Formula, Symmetry, Case, Theory, Remark, Result, experiment
intermetallic FeCoNiPb, #216, -, PET-OMat-S (machine-learned potential), -, formation energy from the elements 0.34 eV per atom, -
MgHgTe2 (magnesium mercury telluride), #156, -, DFT-PBEsol, doubtful: the gap is so narrow that the bands may be inverted, electron band mass 0.04 mₑ, -
Ga3PAs2, Imm2, -, GFN1-xTB (tight binding), -, Voigt–Reuss–Hill shear modulus 32.22 GPa; Hill Young's modulus E_H 82.06 GPa; Poisson's ratio ν_H in the Hill approximation 0.273; calculated Vickers hardness (empirical relation) 4.866 GPa; longitudinal wave velocity of the polycrystalline aggregate 4.737 km s⁻¹; shear sound speed (polycrystalline) 2.646 km s⁻¹, -
Fe, #225, -, DFT-PBEsol, doubtful, B_0 320 GPa, "Fe (bcc, Im-3m): bulk modulus = 169.8 GPa"
InGaAl2O6 (indium gallium aluminum oxide), #8, -1% biaxial strain in the (010) plane, DFT-PBEsol, -, longest center-to-vertex distance in the Ga coordination polyhedron 2.101 angstrom; lattice strain perpendicular to the (010) planes 0.641 %, -
Bi, #129, at 1 GPa, MACE-MPA-0 (machine-learned potential), -, volume 33.9 Å³ per atom, "Bi (R-3m) at ambient pressure: volume = 35.07 Å³/atom (78 K, diffraction)"
VO2 (vanadium oxide), #136, on the lattice of TaO2, DFT-PBE, -, density of electronic states g(E) within roughly 0.2 eV on either side of the Fermi level 0.591 states/eV per atom; spin polarization ratio near the Fermi energy 99.87 %; maximum site-projected spin moment 1.276 Bohr magnetons, -
TiTaSiGe, #47, +2.25% biaxial strain in the (001) plane, DFT-PBEsol, -, calculated bandgap energy 0.00 eV, -